Calculated properties

With MACE-MPA-0 (machine-learned potential), we obtain for Hg₄S₂SeTe in #156 an average volume per atom of 30.6 Å³ per atom.
With PET-MAD-S 1.6 (machine-learned potential), we obtain for W2MoO9 in P-3m1 an average volume per atom of 13.6 Å³ per atom.
With r²SCAN, we obtain for Pd₂BaSb₂ in #123 ((001) biaxial strain, ε = +2%) an average volume per atom of 26.4 Å³ per atom.
With rev-vdW-DF2, we obtain for MoSnSe₄ in #187 (pressurized to 6 GPa) an average volume per atom of 20.6 Å³ per atom.
With PET-MAD-S 1.6 (machine-learned potential), we obtain for Si₂GeO₆ in #5 an average volume per atom of 13.0 Å³ per atom.
With GGA-PBE, we obtain for NiIrRuSi₆ in #156 an average volume per atom of 14.8 Å³ per atom.
With GGA-PBEsol, we obtain for Pb₂CdAg₅ in #25 an average volume per atom of 20.0 Å³ per atom.
Calculations on Au₂LaSi₂ in #139 with PET-MAD-S 1.6 (machine-learned potential) yield an average volume per atom of 19.5 Å³ per atom. When it is measured, the volume is 19.15 Å³/atom (diffraction).